Computed values

AuBiK₅P in P6₃mc | DFT (LDA) | calculated density: 3.881 g/cc | ⟨dNN⟩: 2.988 Å | a-axis length: 5.678 Å | unit cell dimension c: 19.38 Å | average first-shell bond length around the Bi site: 2.755 Å
AsB₃N₂ in P3m1 | DFT (LDA) | DOS near EF (about ±0.2 eV): 0.101 states/eV per atom
AgAl₅MoW in P4/mmm | PET-MAD-S 1.6 (machine-learned potential) | Voigt–Reuss–Hill shear modulus: 92.30 GPa | aggregate Young's modulus Y (VRH): 228.0 GPa | elastic stiffness coefficient c11: 229.6 GPa | elastic stiffness coefficient c12: 141.7 GPa | elastic stiffness coefficient c13: 75.70 GPa | elastic stiffness coefficient c33: 249.0 GPa
Ru2CoNi in R-3m | MACE-MPA-0 (machine-learned potential) | bulk elastic modulus: 243 GPa
Al₄MoTi in Amm2, (010) in-plane biaxial strain of -1% | optB88-vdW | DOS near EF (about ±0.2 eV): 0.654 states/eV per atom
O₈SiSn₃ in Pmmm | HSEsol | calculated electronic band gap: 2.49 eV
MoS2, sheet, +0.75% uniaxial strain along a shortest lattice vector | PW91 | lowest optical-branch frequency at the BZ center (negative for an imaginary mode): 273.3 cm⁻¹
Cd₃SSeTe in P3m1, (0001) in-plane biaxial strain of +3% | SCAN | volume per atom: 30.4 A^3/atom
O₇Ru₂Sr₃ in I4/mmm | AM05 | calculated electronic band gap: 0.00 eV
AgCuPd₂ in Fm3̄m | WC | Fermi velocity averaged over the Fermi surface: 3.155 10⁵ m/s
zinc-blende SZn in F4̄3m | DFT (PBEsol) | static relative permittivity: 9.0 [measured: static permittivity = 8.9 (300 K, oscillator fit to infrared reflectivity)]
GaInSeTe in R3m | SevenNet-0+D3(BJ) (machine-learned potential) | enthalpy of formation: -0.36 eV atom⁻¹
antifluorite Mg₂Pb, +3% axial strain in the [001] direction | PET-OMat-S (machine-learned potential) | volume per atom: 27.8 A^3/atom [measured: unstrained Mg2Pb (Fm-3m): volume = 26.38 Å³/atom (293 K, diffraction)]
AuGaTe2 in C2/m | DFT (r2SCAN) | volume per atom: 24.3 A^3/atom
BaO₆PbTi₂ in P4/mmm | DFT (PBEsol) | calculated density: 7.242 g/cc | ⟨dNN⟩: 2.130 Å | a-axis length: 3.949 Å | unit cell dimension c: 7.886 Å | avg. NN distance at the Ti site (6 neighbors): 1.973 Å
NbP in I4₁md | DFT (r2SCAN) (remark: without LO-TO splitting) | highest Γ-point phonon frequency: 389 cm⁻¹ [measured: highest zone-centre phonon = 389.2 cm⁻¹ (non-centrosymmetric body-centred tetragonal (NbAs type), single crystal, 300 K, polarized micro-Raman)]
SiTa₃ in Pm3̄n, fixed V₃Si cell | DFT (PBEsol) | DOS near EF (about ±0.2 eV): 0.723 states/eV per atom
Cu₂HfMnS₄ in I4̄2m | DFT (PBE) (remark: not the ground state) | volume per atom: 20.7 A^3/atom
Zr2PtAg in P4/mmm, on the lattice of Zr2PtCu | DFT (PBEsol) | DOS near EF (about ±0.2 eV): 0.927 states/eV per atom | Fermi velocity averaged over the Fermi surface: 4.188 10⁵ m/s
Hf3SnO8 in P-43m | DFT (PBE) (remark: doubtful) | hole eff. mass (directional harmonic avg.): 2.232 mₑ
CoFe in R3̄m | PBE+rVV10L | DOS near EF (about ±0.2 eV): 1.092 states/eV per atom | Fermi velocity averaged over the Fermi surface: 2.870 10⁵ m/s | spin polarisation of the electronic states near the Fermi level: -66.60 % | max. atomic spin moment ms: 2.519 Bohr magnetons [measured: CoFe (ordered CsCl type, Pm-3m): ordered moment = 3.05 μB (for Fe, approximate)]
AgCuSn in P3m1 | MACE-MPA-0 (machine-learned potential) | elastic stiffness coefficient c44: 14.09 GPa | isotropic Poisson ratio (VRH): 0.415 | longitudinal acoustic velocity (polycrystalline average): 3.075 km s⁻¹ | polycrystalline transverse sound velocity: 1.170 km s⁻¹ | ΘD (elastic): 148.0 K
FePd in R3̄m | EAM (force field) | volume per atom: 13.3 A^3/atom
Ge₂SSn₂Te₃ in Cm, (010) in-plane biaxial strain of -1% | DFT (PBE) | calculated minimum vertical band gap: 0.444 eV